When the (010) face of TiW2HfO8 (space group Cmmm) (3.4 Å film) is calculated with DFT (PBEsol), the average nearest-neighbour interatomic distance is 1.941 Å, the geometric slab thickness excluding atomic radii is 2.506 Å and the smallest interatomic separation is 1.925 Å.
We ran PET-OMat-S (machine-learned potential) on a neutral vacancy on the C sublattice (VC) (site 4 of 5) in SnSi4C5 (space group P3m1) (30-atom cell, from the pure elements) and found that its defect formation energy is 3.73 eV.
We ran DFT (PBE) on hcp gold (space group P6_3/mmc) (remark: doubtful) and found that its D(E) averaged from about 0.4 eV below to about 0.4 eV above E_F is 0.280 states/eV per atom.
We ran revTPSS on InAlB6N4P4 (space group Pm) (remark: doubtful: it includes the strain energy of another functional's geometry) and found that its energy relative to the composition-weighted average of InB3N2P2 and AlB3N2P2 in their P21/m forms is 17.61 meV atom⁻¹.
We ran DFT (PBEsol) on Co3Ag (space group Pmmn) and found that its V/N is 12.1 Å³ per atom.
We ran DFT (PBEsol) on the (100) face of WGeSn (space group C2/m) (4.3 Å film) and found that its E_vac − E_F is 4.48 eV.
We ran RPBE on Cd3MgO4 (space group P-43m) and found that its computed E_g is 0.60 eV.
We ran DFT-LDA on the (110) face of zincblende zinc telluride (10.9 Å film) and found that its ionization potential is 5.29 eV. Experimentally, it has an ionisation energy of 5.76 eV ((110) face).
When beta-TaNO is calculated with DFT (PBEsol), the computed E_g is 1.83 eV. In the lab, it shows a band gap of 2.5 eV.
We ran DFT (PBE) on Te at the As position (TeAs) (next to 2 Al and 2 Ga) in GaAlAs2 (space group I-4m2) (1 in 16) (remark: doubtful: it includes the strain energy of another functional's geometry) and found that its substitution energy E_sub is 1.00 eV.
When NiVSi (space group F-43m) is calculated with DFT (PBE), the ΔH_f is -0.33 eV atom⁻¹.
We ran r2SCAN meta-GGA on a neutral vacancy on the Si sublattice (VSi) (site 5 of 5) in Pb2Ge5Si5 (space group P3m1) (36-atom cell) and found that its average outward displacement of the defect's nearest neighbors is -0.431 Å and its maximum host-atom displacement is 0.487 Å.